Within PET-OMAD-S (machine-learned potential), In2Ca2AsSb (P4mm) is found to have an elastic modulus C44 of 15.48 GPa, a Poisson's ratio from the Hill-averaged bulk and shear moduli of 0.248, a polycrystalline longitudinal sound velocity of 3.556 km/s, a transverse wave speed c_T in a polycrystalline solid of 2.059 km/s and a Debye temperature Θ_D from the average sound velocity of 224.4 K.

ordered Mg0.5Zn0.5O (I-42d, no. 122) was studied in PET-OMat-S (machine-learned potential), where its G_H equals 45.08 GPa, its Hill Young's modulus E_H equals 120.2 GPa, its elastic modulus C11 equals 150.2 GPa, its elastic modulus C12 equals 104.0 GPa, its elastic modulus C13 equals 104.9 GPa and its elastic modulus C33 equals 155.7 GPa.

LiAg (Cmcm, no. 63) was studied in PBE, where its electronic DOS in a window of about ±0.2 eV centered on the Fermi energy equals 0.277 states/eV per atom and its average band velocity magnitude at E_F equals 9.521 10⁵ m/s.

Within PBEsol, CrTaO4 (Cmmm, no. 65) (-1% biaxial strain parallel to (001)) is found to have a net spin moment of 0.50 μ_B/atom.

Within PBEsol, MnCo3PbGa3 (R3, no. 146) is found to have a net spin moment of 0.64 μ_B/atom.

Within r2SCAN, Ta5NbC2N4 (Cm, no. 8) (+1.5% strain applied along the [001] axis) is found to have a volume of 11.8 Å³ per atom.

Within WC, Pb2ZrTaO6 (P4/mmm, no. 123) is found to have an electronic DOS in a window of about ±0.2 eV centered on the Fermi energy of 0.430 states/eV per atom.

Within PBEsol, Sc2InP3 (P-6m2, no. 187) (lattice fixed to that of Sc2GaP3) is found to have an electronic DOS in a window of about ±0.2 eV centered on the Fermi energy of 0.193 states/eV per atom.

Within PBE+SOC, SrTiO3 (P4mm, no. 99) (pressurized to 15 GPa) is found to have a volume of 11.4 Å³ per atom. Experimentally, SrTiO3 (Pm-3m) at ambient pressure has a volume of 11.91 Å³/atom (diffraction).

Within PBE, thortveitite-type In2Ge2O7 (C2/m) (-0.8% uniaxial strain along [100]) is found to have an a of 6.702 Å, a cell parameter along the b axis of 8.981 Å, a cell length c of 5.014 Å, a calculated density of 5.486 g cm⁻³, a mean nearest-neighbor separation of 1.837 Å and a shortest In–X distance (X in the first shell) of 2.144 Å. In the lab, In2Ge2O7 (C2/m) shows a = 6.647, b = 8.773, c = 4.918 Å (300 K, X-ray diffraction, on the paper's own axes).

Mg2CdWO6 (Imm2) was studied in PBEsol (remark: doubtful), where its orientationally averaged effective hole mass (harmonic average) equals 1.179 m_e.

Within PBEsol, CuCdSn2O6 (R3, no. 146) (pressurized to 10 GPa) is found to have an a of 5.348 Å, a cell length c of 13.77 Å, a calculated density of 7.439 g cm⁻³, a mean nearest-neighbor separation of 2.034 Å and an average Cu-site bond length (6 nearest neighbors) of 2.068 Å.